DFT results

When a two-dimensional (2D) nanosheet of WSSe is calculated with DFT-PBEsol (remark: doubtful), the ionisation energy is 5.84 eV.

We ran PBE+D3(BJ) on a two-dimensional (2D) nanosheet of WS$_{2}$ in P6$_{3}$/mmc (5L) and found that its calculated direct band gap is 1.848 eV. When bulk WS2 (P63/mmc) is measured, the smallest direct gap is 2.0 eV (300 K, A exciton transition energy, exciton binding not added).

We ran rev-vdW-DF2 on Al$_{3}$PAs$_{2}$ in P3m1 (remark: doubtful: it includes the strain energy of another functional's geometry) and found that its formation energy is -0.55 eV/atom.

We ran MS2 on a two-dimensional (2D) nanosheet of SnSSe in P6$_{3}$mc (2L) (remark: doubtful) and found that its electron affinity (EA) is 5.47 eV.

We ran MACE-MPA-0 (machine-learned potential) on Ag$_{4}$SO in P-43m and found that its cell volume per atom is 22.5 A^3/atom.

We ran DFT-PBE on the (11-20) surface of VWCN in R3m (d$_{slab}$ = 7.6 Å) and found that its work function φ is 4.20 eV.

We ran GFN1-xTB (tight binding) on InP and found that its cell volume per atom is 26.7 A^3/atom. Experiment gives it a volume of 25.27 Å³/atom (diffraction).

When Li incorporated on the Mg sublattice in MgSc$_{4}$CdAl$_{2}$ in R-3m (1 in every 4 substituted) is calculated with PET-MAD-S 1.6 (machine-learned potential), the substitution energy E$_{sub}$ is 0.04 eV.